[LDA] tetragonal Cr6AlSi [P4/mmm, no. 123] (remark: doubtful): density of states within about 0.2 eV of the Fermi energy = 0.735 states/eV per atom, spin polarisation near the Fermi level = -35.38 %, highest spin moment of any atom = 1.568 μ_B
[r²SCAN] antiperovskite Sr3GeO [Pnma, no. 62], [010] axis strained uniaxially by +2.4%: a-axis lattice constant = 7.140 Å, lattice parameter b = 10.37 Å, unit-cell parameter c = 7.098 Å, density ρ = 4.443 g/cm³, mean nearest-neighbor separation = 2.699 Å, shortest center-to-vertex distance in the Sr coordination polyhedron = 2.558 Å [experiment: Sr3GeO (Pnma): a = 7.15, b = 10.1, c = 7.13 Å (X-ray diffraction, on the paper's own axes)]
[PBEsol] tetragonal FeNiLi2 [P4mm, no. 99]: volume = 13 Å3/atom
[optPBE-vdW] infinite-layer LaNiO2, +2.4% [001] uniaxial strain, lateral dimensions fixed (remark: doubtful): E_strain = 5.270 meV atom⁻¹, σ (uniaxial, tension positive) = 5.488 GPa
[r²SCAN] rhombohedral Ga4SnSe8 [R3m, no. 160]: volume = 24 Å3/atom
[PBEsol] GaAl4P2As3 [R3m]: E_f = -0.5 eV per atom
[PBEsol] orthorhombic SrP6 [Fddd, no. 70] (remark: without LO-TO splitting): ω_max(Γ) = 435 1/cm
[HSE06] cubic Cs2InBiBr6 [Fm-3m, no. 225], -2% isotropic strain within the (001) plane: m_e* = 0.17 mₑ
[r²SCAN] monoclinic ordered KIn0.5Ga0.5Te2 [C2, no. 5]: m_e* = 0.32 mₑ
[PBE0] MgGaSiN3 [Cc], +2% biaxial strain in the (001) plane, other dimensions held: calculated direct band gap = 5.415 eV
[TASK] orthorhombic CuSnZn2O4 [Imm2, no. 44], at 2 GPa: density of states within about 0.2 eV of the Fermi energy = 0.245 states/eV per atom
[rVV10] PaRu2In [Fm-3m] (remark: doubtful: it includes the strain energy of another functional's geometry): E_f = -0.3 eV per atom
[r2SCAN-L] Zr3Pd5 [P4/mmm], +1.5% uniaxial strain along [110]: density of states within about 0.2 eV of the Fermi energy = 0.550 states/eV per atom
[PBEsol] rhombohedral PtZr3S6Se2 [R-3m, no. 166], [0001] axis strained uniaxially by -0.8%: E_strain = 0.337 meV atom⁻¹, σ (uniaxial, tension positive) = -0.551 GPa
[PBEsol] Ir2ZnGa [Fm-3m]: E_f = -0.3 eV per atom
[HSE06+D3] Ga3AlSe2S2 [P3m1], -1.2% uniaxial strain along [1-100]: m_e* = 0.52 mₑ
[HSE06] orthorhombic Zn2OCl2 [Fddd, no. 70], [001] axis strained uniaxially by +0.5%: volume = 17 Å3/atom
[r2SCAN+D3(BJ)] HCl [Pnma], at 3 GPa: m_e* = 0.65 mₑ
[HSE06] rhombohedral Zr2Mo2CrC5 [R3m, no. 160]: net magnetization = 0.2 Bohr magnetons per atom
[LDA] tetragonal Ru2CoAl [P4/mmm, no. 123]: volume = 12 Å3/atom
[r²SCAN] FeB4 [Pnnm]: longest center-to-vertex distance in the B coordination polyhedron = 2.124 Å
[PBEsol] β-TiIr [Pm-3m, no. 221], at 12 GPa: density of states within about 0.2 eV of the Fermi energy = 1.633 states/eV per atom
[r2SCAN+D3(BJ)] orthorhombic C2H10N2O5 [P21212, no. 18] (remark: doubtful): hole eff. mass (directional harmonic avg.) = 4.622 mₑ
[HSE06+D3] monoclinic C6H4N2O [P21/c, no. 14], at 2 GPa: calculated direct band gap = 3.477 eV
[HSE06] Sc3CoRh2Pt6 [C2/m], -1.2% biaxial strain in the (001) plane: calculated bandgap = 0.0 eV
[r2SCAN+D3(BJ)] fluorite-type SrCl2 [Fm-3m]: E_f = -2.9 eV per atom [experiment: formation enthalpy = -828.4 kJ/mol, or -2.862 eV/atom (298 K)]
[r²SCAN] monoclinic Si7C [Pm, no. 6], +1% isotropic strain within the (100) plane: longest center-to-vertex distance in the Si coordination polyhedron = 2.458 Å, lattice strain Δd/d_0 of the (100) planes = -0.263 %
[LAK] tetragonal Pt4Rh [I4/m, no. 87] (remark: doubtful: it includes the strain energy of another functional's geometry): E_f = 0.0 eV per atom
[HISS] tetragonal Fe6Cu3PdNi2 [P4/mmm, no. 123], (001)-plane biaxial strain: -2.25%, cell clamped out of plane: calculated bandgap = 0.0 eV
[PBEsol] orthorhombic uranium borocarbide (UBC) [Cmcm, no. 63], +2.4% isotropic strain within the (001) plane: volume = 12 Å3/atom
[r²SCAN] monoclinic ordered CsHgBrI1.5Cl0.5 [Pm, no. 6]: m_e* = 0.64 mₑ
[TASK] NiAs-type barium monoxide, at 16 GPa: m_e* = 0.45 mₑ [experiment: BaO (phase not stated) at ambient pressure: electron mass = 0.59 m_e (600 K, Hall mobility)]